PBE+D3 predicts that bayerite H3AlO3 (space group #14) ((100) in-plane biaxial strain of -2%) has a computed minimum direct energy gap of 5.791 eV.
DFT (PBEsol) predicts that ZnMg2O3 (space group #164) (-1.6% [0001] uniaxial strain) has a computed minimum direct energy gap of 3.243 eV.
DFT (PBEsol) gives Sn3Sr2BaO9 (space group #123) ((001) in-plane biaxial strain of -1.5%) a computed minimum direct energy gap of 2.144 eV.
DFT-LDA predicts that Al2PAs (space group #115) has a computed minimum direct energy gap of 1.300 eV.
hybrid DFT (HSE06) gives Ti2ScKO6 (space group #123) a computed minimum direct energy gap of 3.376 eV.
HSE06@PBE gives a two-dimensional crystal of GaS a computed minimum direct energy gap of 3.730 eV.
As measured, GeO2 (rutile, P42/mnm) has a band gap of 4.68 eV (10 K, optical absorption). hybrid DFT (HSE06) gives GeO2 (space group #194) a computed minimum direct energy gap of 4.490 eV.
As measured, unstrained ZnSe (F-43m) has a band gap of 2.82 eV. DFT (r2SCAN) gives 6H-ZnSe (space group P63mc) (+3% uniaxial strain along [1-100]) a computed minimum direct energy gap of 1.832 eV.
rSCAN predicts that antiperovskite PbCa3O (external pressure of 3 GPa) (remark: doubtful: the gap is so narrow that the bands may be crossed or inverted) has a computed minimum direct energy gap of 0.017 eV.
In experiments on SiO2 (P42/mnm), the optical gap is 8.75 eV (single crystal, 290 K, optical absorption threshold). HSE06@PBE predicts that SiO2 (space group #141) has a computed minimum direct energy gap of 8.720 eV.
PBE0@PBE predicts that Mg3Zn3S4Se2 (space group Cm) (on the lattice of Mg3Cd3S4Se2) has a computed minimum direct energy gap of 2.968 eV.
HSE06@PBE gives CSi2O6 (space group #21) (external pressure of 12 GPa) a computed minimum direct energy gap of 8.107 eV.
HSE06@PBE predicts that a sheet of SnBrI has a computed minimum direct energy gap of 3.328 eV.
When unstrained CdCsBr3 (P63/mmc) is measured, the optical gap is 4.1 eV (experimental value quoted from earlier work). HSE06@PBE gives CsNiCl3-type CdCsBr3 (-1% [11-20] uniaxial strain) a computed minimum direct energy gap of 3.946 eV.
mBJ predicts that SnCaF4 (space group #4) has a computed minimum direct energy gap of 5.099 eV.
LAK gives Al4GaP5 (space group #44) (-1% [010] uniaxial strain) a computed minimum direct energy gap of 2.427 eV.
PBE0 predicts that ScBiS3 (space group #161) (external pressure of 0.5 GPa) has a computed minimum direct energy gap of 3.099 eV.
GLLB-SC gives InY2N3 (space group #164) (+1% [0001] uniaxial strain) a computed minimum direct energy gap of 2.266 eV.
HSE06@PBE gives Li6NBr3 (space group #87) (-3% [100] uniaxial strain) a computed minimum direct energy gap of 3.516 eV.
PBE0@PBE gives a sheet of Sb2SeTe2 (-0.75% uniaxial strain along a shortest lattice vector) a computed minimum direct energy gap of 1.694 eV.
DFT (PBEsol) predicts that Al3Y2N5 (space group #71) (same cell size and shape as Y2Sc3N5) has a computed minimum direct energy gap of 0.728 eV.
Experiment gives HfO2 (monoclinic, P21/c) a smallest direct gap of 5.61 eV (powder, 300 K, diffuse reflectance). HSE06@PBE gives polar orthorhombic HfO2 (space group #29) a computed minimum direct energy gap of 6.602 eV.
DFT (PBE) gives BiCa6Na2SbO12 (space group #148) a computed minimum direct energy gap of 2.324 eV.
DFT (PBEsol) predicts that TaAlO4 (space group #15) has a computed minimum direct energy gap of 3.286 eV.